Calculated properties

Formula & Symmetry & System & Functional & Remark & Result & lab value \\
\hline
CdPbSTe & R3m & - & LDA+SOC & - & calculated smallest direct gap 0.854 eV & - \\
MoCa2O5 & C2 & - & SCAN & doubtful: it includes the strain energy of another functional's geometry & formation enthalpy -2.86 eV atom⁻¹ & - \\
OsIr3 & Cmmm & - & r2SCAN & - & average volume per atom 14.1 Å3/atom & - \\
MoZnAl2 & I4/mmm & - & PBEsol+SOC & - & calculated band-gap energy 0.00 eV & - \\
Nb5TaK2O16 & P1 & - & PBEsol & doubtful: the cell isn't fully relaxed & bulk modulus B0 91 GPa & - \\
SnGe3Si8 & P3m1 & - & PBEsol & without LO-TO splitting & highest Γ-point phonon frequency 472 cm^-1 & - \\
CuZnBaSi & R3m & - & vdW-DF & - & DOS within ~0.2 eV of EF 0.622 states/eV per atom; Fermi velocity averaged over the Fermi surface 4.124 10⁵ m/s & - \\
TiS3 & Cmcm & under biaxial strain of +0.75% in the (010) plane & PET-MAD-S 1.6+D3(BJ) (machine-learned potential) & - & frequency of the lowest Γ-point optical mode (negative values denote imaginary frequencies) 70.80 cm^-1 & - \\
CuRbS & Cmcm & - & r2SCAN & - & effective mass of electrons 0.53 m_0 & - \\
Nb2Hf2N3 & Imm2 & - & AM05 & - & DOS within ~0.2 eV of EF 0.403 states/eV per atom & - \\
PdO2 & P63mc & under biaxial strain of +1.5% in the (0001) plane & PET-OMat-S+D3(BJ) (machine-learned potential) & - & average volume per atom 11.7 Å3/atom & - \\
SnBr2 & C2/m & - & HSE06 & - & calculated band-gap energy 2.50 eV & SnBr2 (Pnma): band gap = 3.4 eV \\
PtRb2S2 & Immm & - & LDA & - & average volume per atom 24.4 Å3/atom & volume = 26.33 Å³/atom (diffraction) \\
Gd2Co2Si5Ge & Amm2 & - & MACE-MPA-0 (machine-learned potential) & - & polycrystalline transverse sound velocity 3.274 km s⁻¹; Debye temperature from elastic wave velocities 427.3 K & - \\
PtNi3N & Pm-3m & - & LDA & - & DOS within ~0.4 eV of EF 1.454 states/eV per atom & - \\
TiZrHf2S8 & Pm & - & HSE06+D3 & - & ρ_calc 4.685 g/cm^3; mean nearest-neighbour distance 2.489 angstrom; lattice parameter a 6.190 angstrom; lattice constant b 3.577 angstrom; unit-cell parameter c 12.21 angstrom; ∠(a, c) of the conventional cell 99.49 degrees & - \\
CaIrP & P-6m2 & - & WC & - & average volume per atom 19.4 Å3/atom & - \\
Zn2MnBa2Sb2O2 & I4/mmm & - & PBEsol & - & magnetic moment 0.54 μ_B/atom & - \\
Ag2CuMg3 & P4/mmm & - & MS-PBEl & - & formation enthalpy -0.22 eV atom⁻¹ & - \\
CdHg2Mg2Te5 & R3m & - & PBEsol & - & average volume per atom 34.0 Å3/atom & - \\
TlK2InCl4 & P2/m & - & PET-OMAD-S (machine-learned potential) & without LO-TO splitting & highest Γ-point phonon frequency 148 cm^-1 & - \\
SnAg2GeBr6 & R3 & under uniaxial strain of -3% in the [0001] direction & PBEsol & without LO-TO splitting & highest Γ-point phonon frequency 166 cm^-1 & - \\
CuGe2Sb3 & Cm & - & PET-OMat-S (machine-learned potential) & - & average volume per atom 28.8 Å3/atom & - \\
CaPtP & P63/mmc & - & PBEsol & - & resistivity–mean free path product in the basal plane 9.368 10⁻¹⁶ Ω m²; out-of-plane (c-axis) ρλ product 65.91 10⁻¹⁶ Ω m²; Voigt-Reuss-Hill Poisson ratio ν_VRH 0.329; aggregate compressional wave velocity VP 4.502 km s⁻¹; polycrystalline transverse sound velocity 2.271 km s⁻¹; Debye temperature from elastic wave velocities 281.3 K & - \\